{"compound": "Ru3NbO8", "space_group": "No. 65", "system": "ε_[100] = -1.5%, uniaxial", "method": "DFT (PBE)", "average DOS within approximately ±0.4 eV of the Fermi level [states/eV per atom]": 0.569, "strain energy [meV atom⁻¹]": 2.164, "uniaxial normal stress (compression negative) [GPa]": -2.881}
{"compound": "Sn2WZrSe4S4", "space_group": "No. 12", "system": "ε_biax = -0.75% in the (100) plane", "method": "DFT-LDA", "remark": "doubtful: the average over energy may be far from the value at the Fermi level itself, and can even change the other way", "average DOS within approximately ±0.4 eV of the Fermi level [states/eV per atom]": 0.425}
{"compound": "Ni3Li3TeO8", "space_group": "No. 166", "system": "ε_biax = -2.4% in the (0001) plane", "method": "DFT (PBEsol)", "average DOS within approximately ±0.4 eV of the Fermi level [states/eV per atom]": 0.237, "spin polarisation of the electronic states near the Fermi level [%]": 81.00, "maximum local spin moment [Bohr magnetons]": 1.261, "mean in-plane stress σ_∥ (positive = tensile) [GPa]": -8.105}
{"compound": "NiCo3Si8", "space_group": "No. 65", "method": "DFT (PBE)", "average DOS within approximately ±0.4 eV of the Fermi level [states/eV per atom]": 0.282}
{"compound": "WTeO6", "space_group": "No. 51", "method": "DFT (PBEsol)", "average DOS within approximately ±0.4 eV of the Fermi level [states/eV per atom]": 0.070}
{"compound": "Hf3Si3C4Ge2", "space_group": "P3m1", "method": "r2SCAN meta-GGA", "average DOS within approximately ±0.4 eV of the Fermi level [states/eV per atom]": 0.261}
{"compound": "Ir3WO8", "space_group": "No. 148", "method": "WC", "average DOS within approximately ±0.4 eV of the Fermi level [states/eV per atom]": 0.320}
{"compound": "Fe5Si3", "space_group": "No. 193", "lab value": "ordered moment 1.05 μB (D8_8 (Mn5Si3 type), for Fe, 0 K, 4d site)", "method": "DFT-LDA", "average DOS within approximately ±0.4 eV of the Fermi level [states/eV per atom]": 0.844, "spin polarisation of the electronic states near the Fermi level [%]": -47.05, "maximum local spin moment [Bohr magnetons]": 1.854}
{"compound": "Ni6Pt3Fe2Mn", "space_group": "No. 25", "system": "ε_biax = +1.2% in the (100) plane", "method": "LAK", "average DOS within approximately ±0.4 eV of the Fermi level [states/eV per atom]": 0.428, "spin polarisation of the electronic states near the Fermi level [%]": -36.74, "maximum local spin moment [Bohr magnetons]": 3.847}
{"compound": "WTe2", "space_group": "Pmn21", "system": "+1% uniaxial strain along [010]", "method": "PBE+D3(BJ)", "average DOS within approximately ±0.4 eV of the Fermi level [states/eV per atom]": 0.305, "strain energy [meV atom⁻¹]": 1.070, "uniaxial normal stress (compression negative) [GPa]": 1.413}
{"compound": "Ta5TiC6", "space_group": "No. 164", "method": "revTPSS", "average DOS within approximately ±0.4 eV of the Fermi level [states/eV per atom]": 0.308}
{"compound": "Ti2CN", "space_group": "No. 47", "system": "Pmmm ordering", "method": "TPSS", "average DOS within approximately ±0.4 eV of the Fermi level [states/eV per atom]": 0.319}
{"compound": "ordered SnS0.5Se1.5", "space_group": "No. 164", "method": "r2SCAN meta-GGA", "remark": "doubtful", "average DOS within approximately ±0.4 eV of the Fermi level [states/eV per atom]": 0.352}
{"compound": "Ni5Pd4Fe2Mn", "space_group": "No. 25", "method": "LDA (VWN)", "average DOS within approximately ±0.4 eV of the Fermi level [states/eV per atom]": 0.831, "spin polarisation of the electronic states near the Fermi level [%]": -38.62, "maximum local spin moment [Bohr magnetons]": 3.587}
{"compound": "Ru5Ta3B2", "space_group": "No. 127", "system": "uniaxially strained by -3.6% along [110], zero transverse strain", "method": "r2SCAN meta-GGA", "average DOS within approximately ±0.4 eV of the Fermi level [states/eV per atom]": 0.222}
{"compound": "Mo3SnTe8", "space_group": "No. 25", "method": "SCAN", "average DOS within approximately ±0.4 eV of the Fermi level [states/eV per atom]": 0.405}
{"compound": "T2-V5B2Si", "system": "ε_[001] = -2%, uniaxial", "method": "r2SCAN meta-GGA", "average DOS within approximately ±0.4 eV of the Fermi level [states/eV per atom]": 0.434, "strain energy [meV atom⁻¹]": 5.809, "uniaxial normal stress (compression negative) [GPa]": -8.312}
{"compound": "Zr3NbMo2N6", "space_group": "Cm", "system": "+0.5% biaxial strain in the (010) plane", "method": "DFT (PBEsol)", "average DOS within approximately ±0.4 eV of the Fermi level [states/eV per atom]": 0.331, "strain energy [meV atom⁻¹]": 0.988, "mean in-plane stress σ_∥ (positive = tensile) [GPa]": 2.908}
{"compound": "CoMoB", "space_group": "No. 62", "system": "ε_biax = +1% in the (010) plane", "method": "LAK", "average DOS within approximately ±0.4 eV of the Fermi level [states/eV per atom]": 0.475}
{"compound": "Ni7Hf4Ge6", "space_group": "No. 229", "system": "uniaxially strained by +1.6% along [001], zero transverse strain", "method": "DFT-LDA", "average DOS within approximately ±0.4 eV of the Fermi level [states/eV per atom]": 0.741}
{"compound": "GaCo3NbTa", "space_group": "No. 187", "system": "ε_[0001] = -0.8%, uniaxial", "method": "DFT (PBE)", "average DOS within approximately ±0.4 eV of the Fermi level [states/eV per atom]": 1.272, "strain energy [meV atom⁻¹]": 0.759, "uniaxial normal stress (compression negative) [GPa]": -2.254}
{"compound": "fct PtCo", "system": "alternating spin-up and spin-down (110) planes", "lab value": "PtCo (P4/mmm): ordered moment 1.7 μB (for Co, on a powder)", "method": "DFT (PBEsol)", "average DOS within approximately ±0.4 eV of the Fermi level [states/eV per atom]": 2.085, "maximum local spin moment [Bohr magnetons]": 0.265, "energy relative to the ferromagnetically initialized state [meV per Co atom]": 260.5}
{"compound": "Pt2GeSi", "space_group": "Pmc21", "system": "-1.5% uniaxial strain along [010]", "method": "DFT (PBEsol)", "average DOS within approximately ±0.4 eV of the Fermi level [states/eV per atom]": 0.253, "strain energy [meV atom⁻¹]": 1.968, "uniaxial normal stress (compression negative) [GPa]": -2.521}
{"compound": "TiZr2TaSe8", "space_group": "C2/m", "system": "-1.5% biaxial strain in the (100) plane", "method": "DFT (PBEsol)", "remark": "doubtful: the average over energy may be far from the value at the Fermi level itself, and can even change the other way", "average DOS within approximately ±0.4 eV of the Fermi level [states/eV per atom]": 0.360}